monoclinic Ga3Al3AsP5 in Cm, No. 8 by r2SCAN => atomic volume 21 A^3/atom
cubic AlIn3As4 in P-43m, No. 215 by PW91 => atomic volume 28 A^3/atom
CdTe (cadmium telluride) by optB88-vdW => atomic volume 37 A^3/atom [measured: volume 34.01 Å³/atom (diffraction)]
trigonal InGa4AlN6 in P3, No. 143 by r2SCAN => atomic volume 12 A^3/atom
cubic SrH2 (strontium hydride) in Fm-3m, No. 225 by r2SCAN => atomic volume 17 A^3/atom [measured: SrH2 (Pnma): volume 14.93 Å³/atom (293 K, diffraction)]
tetragonal Sr2NbTiO6 in P4/mmm, No. 123 by SevenNet-l3i5 (machine-learned potential) => atomic volume 13 A^3/atom
orthorhombic CsYHgSe3 in Cmcm, No. 63 by PBEsol => atomic volume 30 A^3/atom [measured: volume 30.65 Å³/atom (153 K, diffraction)]
monoclinic In2Ga2AlPAs4 in Cm, No. 8 by r2SCAN => atomic volume 24 A^3/atom
hexagonal NaSrAs in P-62m, No. 189 by MACE-MPA-0 (machine-learned potential) => atomic volume 27 A^3/atom [measured: volume 27.04 Å³/atom (diffraction)]
monoclinic YTaO4 (yttrium tantalate) in P21/c, No. 14 by MACE-MPA-0 (machine-learned potential) => atomic volume 13 A^3/atom [measured: YTaO4 (P2/c): volume 12.25 Å³/atom (diffraction)]
cubic Cu3AgBr4 in P-43m, No. 215 by PBEsol => atomic volume 23 A^3/atom
hexagonal CuBi in P63/mmc, No. 194 by PBEsol => atomic volume 21 A^3/atom